DFT results

| formula | symmetry | case | expt. | functional | remark | result |
|---|---|---|---|---|---|---|
| Mg3PdPt2 | P4/mmm | - | - | DFT (r2SCAN) | metallic, and in good metals electrons carry most of the heat | Pugh's ratio B/G 2.08; longitudinal elastic wave velocity (v_l) 4.51 km/s; transverse sound velocity 2.44 km/s; Debye sound velocity v_D 2.72 km/s; Debye temperature 325 K; minimum lattice thermal conductivity 0.84 W/(m K) |
| K4BiPu3Se8 | R-3m | - | - | r2SCAN+rVV10 | - | formation energy -1.6 eV atom⁻¹ |
| Mg2MnNb2O8 | C2/c | - | - | hybrid DFT (HSE06) | - | computed band gap 3.8 eV |
| La2AuGe3 | Imm2 | - | - | DFT (r2SCAN) | - | Im ε_inter at ħω = 0.5 eV 32; Im ε_inter at ħω = 0.75 eV 29; Im ε_inter at ħω = 1 eV 25; Im ε_inter at ħω = 1.25 eV 24; Im ε_inter at ħω = 1.5 eV 21; Im ε_inter at ħω = 2 eV 17 |
| NbBeSi | Pnma | - | - | DFT (r2SCAN) | - | DOS at E_F 0.35 per eV per atom |
| Ag2GaSnSe4 | I-4 | 119Sn Mössbauer spectroscopy | - | r2SCAN+rVV10 | - | Sn Mössbauer isomer shift with respect to CaSnO3 or SnO2 2.94 mm/s; quadrupolar splitting for Sn 0.15 mm/s; EFG tensor eigenvalue V_zz for Sn -1.80 ×10²¹ V/m²; (V_xx − V_yy)/V_zz at the Sn site 0.00 |
| VSe3 | P21/m | - | - | r2SCAN+rVV10 | - | average net Bader charge per V atom 1.39 e; average net Bader charge per Se atom -0.46 e |
| TaNb2Ru3 | Pmma | - | - | DFT (r2SCAN) | - | unscreened plasma frequency 2.94 eV; rms Fermi velocity ⟨v_F²⟩^(1/2) 3.96 ×10⁵ m/s; ρλ 24.5 ×10⁻¹⁶ Ω m²; minimum plasma energy ħω_p 1.96 eV; largest intraband plasma frequency 3.50 eV; ρ × λ (best axis) 17.6 ×10⁻¹⁶ Ω m² |
| YbCo5P3 | Pnma | - | - | DFT (r2SCAN) | - | ytterbium 5d density of states at the Fermi energy per eV per ytterbium atom 0.21; ytterbium 4f density of states at the Fermi energy per eV per ytterbium atom 2.48; cobalt 3d density of states at the Fermi energy per eV per cobalt atom 0.41; phosphorus 3p density of states at the Fermi energy per eV per phosphorus atom 0.11 |
| VMo5Cr4 | P4/mmm | - | - | DFT (r2SCAN) | - | average net Bader charge per V atom 0.66 e; average net Bader charge per Mo atom -0.27 e; average net Bader charge per Cr atom 0.17 e |
| calcium peroxide (CaO2) | C2/c | - | - | DFT (r2SCAN) | - | B_0 103 GPa |
| LiBaVF6 | C2 | - | - | hybrid DFT (HSE06) | - | computed min. direct gap 3.74 eV |
| Ca4Ag3Ga | Pmm2 | - | - | DFT (r2SCAN) | - | Im ε_inter at ħω = 3 eV 4.2; Im ε_inter at ħω = 5 eV 3.4 |
| IrPd3 | I4/mmm | - | - | DFT (r2SCAN) | - | Im ε_inter at ħω = 0.5 eV 119; Im ε_inter at ħω = 0.75 eV 153; Im ε_inter at ħω = 1 eV 104; Im ε_inter at ħω = 1.25 eV 60; Im ε_inter at ħω = 1.5 eV 40; Im ε_inter at ħω = 2 eV 27 |
| La8As3Se5 | R-3m | - | - | r2SCAN+rVV10 | - | unscreened plasma energy of the conduction electrons 4.13 eV; lowest bare plasma energy over all polarisations 4.00 eV; lowest volume plasmon energy E_p 1.61 eV; width of the transparency window above the plasmon 0.12 eV; total solar absorptance of an opaque surface 55 %; visible transmittance T_vis at a film thickness of 10 nm 72 % |
| RaAl2Se4 | I422 | - | - | r2SCAN+rVV10 | - | ΔE_hull 7 meV atom⁻¹; cohesive energy E_c 4.34 eV atom⁻¹; ρ 4.74 g/cm^3; spin-orbit-corrected formation energy per atom -1.482 eV atom⁻¹ |
| HfNi2Sn2 | P4/nmm | - | - | DFT (r2SCAN) | - | minimum nickel–tin bond distance d_min 2.39 Å; minimum hafnium–nickel bond distance d_min 2.96 Å |
| perovskite barium zirconium sulfide | - | - | band gap 1.85 eV (distorted perovskite, ceramic, optical measurement) | GW (G0W0@r2SCAN) | - | computed band gap 2.1 eV |
| YGa5 | Cmmm | - | - | DFT (r2SCAN) | - | spectral extent of optical hyperbolicity 0.00 eV; average imaginary part of the interband relative permittivity (800–2500 nm) 76 |
| TbFeC2 | Amm2 | - | - | DFT (r2SCAN) | - | average net Bader charge per Tb atom 1.75 e; average net Bader charge per Fe atom 0.42 e; average net Bader charge per C atom -1.09 e |
| Lu6Ni2Ga | Immm | - | - | DFT (r2SCAN) | - | maximum ρλ over the transport axes 44.6 ×10⁻¹⁶ Ω m² |
| BaRu2Xe5F22 | Fmmm | - | - | DFT (r2SCAN) | - | atomic volume 19 Å^3/atom |
| HfPd9Cu2 | P4/mmm | - | - | DFT (r2SCAN) | - | hafnium 5d density of states at the Fermi energy per eV per hafnium atom 0.34; palladium 4d density of states at the Fermi energy per eV per palladium atom 0.87; copper 3d density of states at the Fermi energy per eV per copper atom 0.17 |
| Zr3Te4 | C2/m | - | - | r2SCAN+rVV10 | - | average net Bader charge per Zr atom 1.46 e; average net Bader charge per Te atom -1.09 e |
| Pb4ScTa3O13 | R3m | - | - | DFT (r2SCAN) | - | electron effective mass in the ab plane 0.44 m_0; electron effective mass along [001] 0.35 m_0 |
| CsFe2SnBr8 | P1 | - | - | r2SCAN+U+rVV10 | - | atomic volume 33 Å^3/atom |
| ThMn12 | I-4m2 | - | - | DFT (r2SCAN) | - | maximum sphere-projected spin moment 3.80 μ_B; energy by which the best altermagnetic configuration is favored over the best non-altermagnetic one -14 meV per magnetic atom |
| Y3Ru2Si4 | C2/m | - | - | DFT (r2SCAN) | - | color coordinate L* 72; a* value 1; CIE b* 1; CIELAB chroma C* 1 |
| C7H11N3O3 | P-1 | - | - | r2SCAN+rVV10 | - | electron effective mass at 5° from the normal to the ac plane 2.0 m_0; effective mass of electrons at an angle of 4° to the normal of the ab plane 11 m_0; effective mass m_n* for electrons 5° away from the a axis 13 m_0 |
| C8H6N6O5 | P-1 | - | - | r2SCAN+rVV10 | - | mean atoms-in-molecules (AIM) basin volume for C 9.2 Å3; mean atoms-in-molecules (AIM) basin volume for H 5.5 Å3; mean atoms-in-molecules (AIM) basin volume for O 15.4 Å3; mean atoms-in-molecules (AIM) basin volume for N 10.8 Å3 |
| Ba3ScTe2O9 | P-3m1 | - | - | DFT (r2SCAN) | - | visible transmittance T_vis at a film thickness of 10 nm 85 %; spectral extent of optical hyperbolicity 0.36 eV; average imaginary part of the interband relative permittivity (800–2500 nm) 0.04 |
| NaBaIrH6 | F-43m | - | - | r2SCAN shifted to the HSE06 gap + SOC | - | static index of refraction (electronic only) 1.90; high-frequency relative permittivity 3.60; RI at 589 nm 1.94; constringence 30; energy at which direct absorption first reaches 1 per micrometre 4.78 eV; computed absorption threshold measured from the band-gap energy 0.57 eV |